With GGA-PBE, we obtain for MgHfTa<sub>2</sub>O<sub>8</sub> (magnesium hafnium tantalum oxide) (space group P2, #3) a mean electron mass of 1.35 m_e.
With GGA-PBE, we obtain for wurtzite lithium chloride a static permittivity of 4.8. In experiments on LiCl (NaCl type, Fm-3m), the static permittivity is 11.05.
Calculations on Ag<sub>2</sub>AuSn intermetallic (space group P3m1, #156) (+0.5% biaxial strain parallel to (0001)) with RPBE yield a volume of 21.0 Å³/atom.
Calculations on bcc molybdenum with GGA-PBEsol (remark: doubtful) yield a density of states within about 0.2 eV of the Fermi level of 0.637 states/eV per atom.
With GGA-PBEsol, we obtain for YAlO3 (space group R-3) (+1.5% biaxial strain in the (0001) plane) a strain normal to the (0001) plane of -1.097 %.
With r2SCAN+D3(BJ), we obtain for Sb4S3Te3 (space group C2/m) (+1% biaxial strain in the (001) plane) a lattice constant a of 20.87 Å, a lattice constant b of 4.125 Å, a lattice constant c of 6.900 Å, a density of 5.418 g/cm³, a mean distance to the nearest neighbour of 2.756 Å and a shortest distance from Te to its first shell of neighbours of 2.964 Å.
Calculations on CaGa2 (space group P6/mmm) (started as P-3m1) with DFT-LDA (remark: doubtful: it includes the strain energy of another functional's geometry) yield an energy relative to the R-3m structure of -168.6 meV/atom.
Calculations on InAl2P3 (space group Pmm2) (+3% uniaxial strain along [010]) with GGA-PBE yield an energy relative to the unstrained cell of 6.641 meV/atom and a uniaxial stress, positive in tension of 3.129 GPa.
Calculations on ordered In<sub>0.375</sub>Ga<sub>0.25</sub>Al<sub>0.375</sub>N (space group P3m1, #156) with r²SCAN yield a volume of 12.6 Å³/atom.
Calculations on calcium titanate (space group P4mm, #99) (at the lattice parameters of SrTiO<sub>3</sub>) with r²SCAN yield a lowest optical phonon at the zone centre (negative if imaginary) of 57.91 cm⁻¹, a mean electronic relative permittivity of 5.136, a long-wavelength refractive index (mean over directions) of 2.266 and a birefringence (extraordinary less ordinary index) of -0.074. As measured, unstrained CaTiO3 (Pnma) has an electronic permittivity of 6 (square of refractive index). As measured, unstrained CaTiO3 (perovskite, Pnma) has a size of the birefringence of 0.017 (at 589 nm). As measured, unstrained CaTiO3 (perovskite, orthorhombic, Pnma) has a refractive index of 2.4 (at 589 nm, mean index).
With PET-OMat-S (machine-learned potential), we obtain for Cs<sub>2</sub>BaTiS<sub>4</sub> (cesium barium titanium sulfide) (space group P-3m1, #164) a shear modulus (Hill average) of 7.11 GPa, a Young's modulus (Hill average) of 19.70 GPa, an elastic constant C11 of 34.21 GPa, an elastic constant C12 of 29.63 GPa, an elastic constant C13 of 17.77 GPa and an elastic constant C33 of 59.35 GPa.
Calculations on MgCu<sub>3</sub>S<sub>4</sub> (magnesium copper sulfide) (space group P4mm, #99) (at 16 gigapascals) with GGA-PBE yield a lattice constant a of 6.127 Å, a lattice constant c of 3.125 Å, a density of 4.858 g/cm³, a mean distance to the nearest neighbour of 2.293 Å, a shortest distance from S to its first shell of neighbours of 2.245 Å and a longest distance from S to its first shell of neighbours of 2.264 Å.
Calculations on Ba<sub>2</sub>NiOsO<sub>6</sub> (barium nickel osmium oxide) (space group P-3m1, #164) with PBE+U yield a lattice constant a of 5.789 Å and a lattice constant c of 14.23 Å. In the lab, Ba2NiOsO6 (P-3m1) shows a = 5.735, c = 14.076 Å (diffraction).
With optB88-vdW, we obtain for corundum-type Ti2O3 (space group R-3c) (remark: doubtful) a density of states within about 0.2 eV of the Fermi level of 0.397 states/eV per atom.
Calculations on ordered W<sub>0.5</sub>Mo<sub>0.5</sub>GeSi (space group Cm, #8) with PET-OMAD-S (machine-learned potential) yield a volume of 14.1 Å³/atom.
Calculations on ZrNbN<sub>2</sub> (zirconium niobium nitride) (space group P4/mmm, #123) (+2% uniaxial strain parallel to [001]) with LAK yield a density of states within about 0.2 eV of the Fermi level of 0.421 states/eV per atom.
With r²SCAN, we obtain for HfZrVN<sub>3</sub> (hafnium zirconium vanadium nitride) (space group P3m1, #156) ([11-20], [0001] shear strain component = +2.25%) (remark: doubtful) a mean distance to the nearest neighbour of 2.162 Å, a shortest distance from Zr to its first shell of neighbours of 2.210 Å and a longest distance from Zr to its first shell of neighbours of 2.329 Å.
Calculations on 4H-zinc sulphide (space group P6<sub>3</sub>mc, #186) (-3% biaxial strain parallel to (0001)) with GGA-PBE yield a volume of 19.3 Å³/atom. Experimentally, unstrained ZnS (4-layer polytype, P63mc) has a volume of 19.81 Å³/atom (diffraction).
With GGA-PBEsol, we obtain for Al2ScN3 (space group P3m1) (+4.5% uniaxial strain along [1-100], other dimensions held) (remark: without LO-TO splitting) a top optical phonon of 767 cm-1.
Calculations on AlBN<sub>2</sub> (space group R3m, #160) (at 2.5 gigapascals) with GW (G0W0 from PBE) yield a theoretical band gap of 4.57 eV.
Calculations on ordered In<sub>0.8</sub>Al<sub>0.2</sub>Sb (space group Cm, #8) with GGA-PBEsol yield a density of 5.429 g/cm³, a mean distance to the nearest neighbour of 2.762 Å, a lattice constant a of 15.11 Å, a lattice constant b of 4.565 Å, a lattice constant c of 11.16 Å and a β of the conventional cell of 119.5 °.
Calculations on TiMoAl2 (space group P4/mmm) with GGA-PBE yield an energy of formation of -0.22 eV/atom.
Calculations on Al<sub>6</sub>NP<sub>2</sub>As<sub>3</sub> (space group P3m1, #156) with DFT-LDA yield a theoretical band gap of 0.17 eV.
With PET-OMat-S+D3(BJ) (machine-learned potential), we obtain for KScSn<sub>2</sub>O<sub>6</sub> (potassium scandium tin oxide) (space group Amm2, #38) (at 16 gigapascals) a volume of 12.2 Å³/atom.
Calculations on VFeSb (vanadium iron antimonide) (space group F-43m, #216) with PET-OMat-S (machine-learned potential) yield a longitudinal speed of sound in a polycrystal of 5.437 km/s, a transverse speed of sound in a polycrystal of 2.791 km/s and an elastic Debye temperature of 368.2 K.
With GGA-PBE, we obtain for CdHgSTe (space group Pmm2) (+1% biaxial strain in the (001) plane, other dimensions held) an energy relative to the unstrained cell of 1.490 meV/atom and a mean in-plane stress, positive in tension of 0.882 GPa.
Calculations on PbAl<sub>2</sub>HfO<sub>6</sub> (lead aluminum hafnium oxide) (space group Imm2, #44) (-3% (010) biaxial strain, out-of-plane dimension fixed) with GGA-PBE yield a mean electron mass of 1.03 m_e.
With SCAN, we obtain for GaAlO<sub>3</sub> (gallium aluminum oxide) (space group I4/mcm, #140) a volume of 9.3 Å³/atom.
With GGA-PBE, we obtain for AuSn<sub>8</sub>Sb (gold tin antimonide) (space group C222, #21) (+1.5% biaxial strain parallel to (100)) a mean in-plane stress, positive in tension of 0.827 GPa.
With GGA-PBE, we obtain for W2Mn2CS (space group Pmn21) (remark: doubtful) a density of states within about 0.4 eV of the Fermi level of 0.881 states/eV per atom.
Calculations on Zr<sub>5</sub>CN<sub>4</sub> (space group R-3m, #166) (at 6 gigapascals) with r²SCAN yield a theoretical band gap of 0.00 eV.
Calculations on Ta<sub>3</sub>As<sub>5</sub> (tantalum arsenide) (space group P4/mmm, #123) with GGA-PBEsol yield a density of states within about 0.2 eV of the Fermi level of 0.689 states/eV per atom.